Computed values

Within WC, GaAlN2 in P4/mmm (+1.6% biaxial strain in the (001) plane) is found to have a strain-induced change in total energy of 5.156 meV/atom. Within GW (G0W0@PBE), In2SeS in P-6m2 (+2% biaxial strain in the (0001) plane) is found to have a calculated electronic band gap of 0.73 eV. Within AM05, Zn3AsSb in Pm-3m (remark: doubtful) is found to have an electronic DOS in a window of about ±0.2 eV centered on the Fermi energy of 0.903 states/eV per atom. Within PBEsol, CsRbBi2F8 in P2/m (+1% biaxial strain in the (010) plane, other dimensions held) (remark: doubtful) is found to have a hole effective mass (harmonic mean over directions) of 2.135 m_0. Within PBEsol, RhAl2 in Fm-3m (remark: without LO-TO splitting) is found to have a highest phonon wavenumber at q = 0 (without LO–TO splitting) of 311 cm^-1. Experiment gives Si0.5Ge0.5 (diamond-type random alloy, Fd-3m) a highest zone-centre phonon of 490 cm⁻¹ (film, 300 K, Raman scattering). SiGe in Pmna (-3% biaxial strain in the (001) plane, other dimensions held) was studied in GFN1-xTB (tight binding) (remark: without LO-TO splitting), where its highest phonon wavenumber at q = 0 (without LO–TO splitting) equals 487 cm^-1. Within PET-MAD-S 1.6 (machine-learned potential), Nb6AsP5 in Cm is found to have a polycrystalline shear modulus in the Voigt-Reuss-Hill approximation of 97.25 GPa and a polycrystalline Young's modulus (Hill) of 244.4 GPa. Mn2Fe2PtNi5 in P4mm (-1% uniaxial strain along [001]) was studied in PBEsol, where its magnetic moment equals 1.61 Bohr magnetons per atom. Within PBEsol, ZnSnO3 in R32 is found to have a single-crystal elastic constant C33 of 247.9 GPa, a single-crystal elastic constant C44 of 52.51 GPa, a Poisson's ratio from the Hill-averaged bulk and shear moduli of 0.352, an isotropic aggregate VP of 6.022 km s⁻¹, a transverse sound velocity vt of the polycrystalline aggregate of 2.880 km s⁻¹ and a Debye temperature from elastic wave velocities of 428.5 K. Within PBEsol, MnP-type RhGe (+2.4% uniaxial strain along [100], other dimensions held) is found to have an electronic DOS in a window of about ±0.2 eV centered on the Fermi energy of 0.463 states/eV per atom, a strain-induced change in total energy of 8.171 meV/atom and an applied uniaxial stress (σ > 0 for tension) of 7.303 GPa. Ca3Hf3Al2C2 in P-4m2 (+1% uniaxial strain along [110], other dimensions held) was studied in PBE, where its electronic DOS in a window of about ±0.2 eV centered on the Fermi energy equals 0.344 states/eV per atom, its strain-induced change in total energy equals 1.079 meV/atom and its applied uniaxial stress (σ > 0 for tension) equals 1.732 GPa. Within PBEsol, Ge2V2Te5 in P-3m1 (P-3m1 order with 43% unlike pairs) is found to have a largest local spin magnetic moment μ_spin of 2.076 Bohr magnetons. When Fe4N (γ', Pm-3m) is measured, the formation enthalpy is -11.1 kJ/mol, or -0.023 eV/atom (298 K). Within PBEsol, Fe4N in Pm-3m (spins ferromagnetic) is found to have a heat of formation of -0.10 eV per atom. In2PSb in P3m1 was studied in PBE, where its mean atomic volume equals 31.6 A^3/atom. Within HSE03, LuSc2F9 in Cmmm is found to have a calculated electronic band gap of 8.62 eV. Within r²SCAN, TaNbO5 in Pm (at 1.5 GPa) is found to have a maximum first-shell bond length around tantalum of 2.171 Å and a relative volume variation of -0.664 %. Within GFN1-xTB (tight binding), W2Zr2Se7Te in P3m1 (remark: doubtful: it relaxed to a cell whose proportions differ from the given one's by over 8%) is found to have a mean atomic volume of 21.4 A^3/atom. Experimentally, Fe2Nb (P63/mmc) has a = 4.834 Å (MgZn2 type). Within PBEsol, C14 Laves phase Fe2Nb in P63/mmc (remark: doubtful) is found to have a mass density of 9.188 g cm⁻³, an avg. NN distance rNN of 2.459 Å, an a-axis lattice constant of 4.700 Å, a unit-cell parameter c of 7.732 Å and an average Nb-site bond length (16 nearest neighbors) of 2.790 Å. In experiments on Mn3GaC (cubic perovskite type, Pm-3m), the ordered moment is 1.8 μB (for Mn, 4.2 K, antiferromagnetic state, neutron diffraction). antiperovskite Mn3GaC (spins ferromagnetic) was studied in MS2, where its electronic DOS in a window of about ±0.4 eV centered on the Fermi energy equals 0.590 states/eV per atom, its spin polarisation in the vicinity of the Fermi level equals -38.83 % and its largest local spin magnetic moment μ_spin equals 0.967 Bohr magnetons. Sc2ZnSe4 in Fd-3m was studied in PBEsol (remark: doubtful: it includes the strain energy of another functional's geometry), where its heat of formation equals -1.39 eV per atom. Measurements on PbHfO3 (Pbam) find a volume of 14.10 Å³/atom (100 K, diffraction). Within SCAN, cubic PbHfO3 is found to have a mean atomic volume of 13.8 A^3/atom. Within HSE06, Si2N2O in Cmc21 (-2% uniaxial strain along [100]) is found to have a calculated electronic band gap of 6.59 eV. Mn4FeNiB4 in C2/m (on the lattice of W4FeNiB4) was studied in WC, where its electronic DOS in a window of about ±0.2 eV centered on the Fermi energy equals 0.668 states/eV per atom, its spin polarisation in the vicinity of the Fermi level equals -8.63 % and its largest local spin magnetic moment μ_spin equals 2.356 Bohr magnetons. Within WC, a two-dimensional crystal of ZrS2 (+1.5% uniaxial strain along a shortest lattice vector) is found to have an electron affinity of 5.29 eV.